Simulation summary

* trigonal Pb2 Se3 Sn1 [P-3m1, no. 164]: r2SCAN calculated E_g^dir 0.280 eV [experimental value: Pb2 Se3 Sn1 (alloy, Fm-3m): band gap = 0.1 eV (film, doped, 2 K, infrared Landau-level magneto-spectroscopy)]
* MgZnO2 [I41/amd], (001) surface, 4.3 Å film: PBE0@PBE calculated E_g^dir 4.956 eV [experimental value: MgZnO2 (alloy, P63mc): band gap = 4.5 eV (film)]
* Janus SnSSe [P3m1], sheet, 4 layers: HSE06@PBE calculated E_g^dir 1.490 eV
* monoclinic Al1 Ga1 In1 P3 [Cm, no. 8], (010)-oriented surface, d_slab = 7.9 Å: HSE06@PBE calculated E_g^dir 2.329 eV
* 1T-tin(IV) selenide [P-3m1, no. 164], 2D sheet, 4-layer: HSE03 calculated E_g^dir 1.345 eV [experimental value: bulk SnSe2 (CdI2 type, P-3m1): smallest direct gap = 1.97 eV (single crystal, 77 K, allowed direct transitions, optical absorption edge)]
* α-cristobalite-like carbon dioxide [P41212, no. 92], (100)-oriented surface, d_slab = 6.0 Å: LDA calculated E_g^dir 4.801 eV
* tetragonal LaOCl [P4/nmm]: r2SCAN+D4 calculated E_g^dir 4.546 eV
* monoclinic Mo1 S3 Se3 W2 [Cm, no. 8], 2D sheet, 2-layer: vdW-DF-cx calculated E_g^dir 1.558 eV